Simulation summary

Al₃As₂Ga₂Sb₃ (#44) was studied in DD-RSH-CAM, where its theoretical bandgap equals 1.34 eV.

sodium diselenide (NaSe) (#12) was studied in HSE, where its theoretical bandgap equals 1.71 eV.

Au₃Ru (#221) was studied in LDA, where its theoretical bandgap equals 0.00 eV.

CrNb₅ (#65) (at a pressure of 15 GPa) was studied in r2SCAN+rVV10, where its theoretical bandgap equals 0.00 eV.

In experiments on BN (phase not stated), the band gap is 6.0 eV (indirect). boron nitride (BN) (#194) (relaxed from the NiAs structure type) was studied in QSGW, where its theoretical bandgap equals 2.71 eV.

Within r²SCAN, AlAs₃B₂InP (#8) is found to have a theoretical bandgap of 0.39 eV.

Within HSE, Zr2CuAs4 (P-4m2) (+1.5% biaxial strain in the (001) plane, other dimensions held) is found to have a theoretical bandgap of 0.00 eV.

As measured, unstrained SrAl2O4 (P21) has a band gap of 6.5 eV. hexagonal strontium aluminate (#182) (in the BaAl₂O₄ lattice) was studied in HSE, where its theoretical bandgap equals 4.97 eV.

Au3VTe4 (P-43m) was studied in LAK, where its theoretical bandgap equals 0.63 eV.

Within HSE, Ca₄Cs₂KRbSb₄ (#107) (under uniaxial strain of -1% in the [100] direction) is found to have a theoretical bandgap of 2.13 eV.

As measured, MgSiO3 (enstatite, Pbca) has a band gap of 8.8 eV (300 K, normal-incidence specular reflectance). Within vdW-DF-C09, magnesium metasilicate post-perovskite (#63) is found to have a theoretical bandgap of 4.75 eV.

RuSi₂Zr₂ (#71) (+1% axial strain along [001] at fixed cross-section) was studied in HSE, where its theoretical bandgap equals 0.00 eV.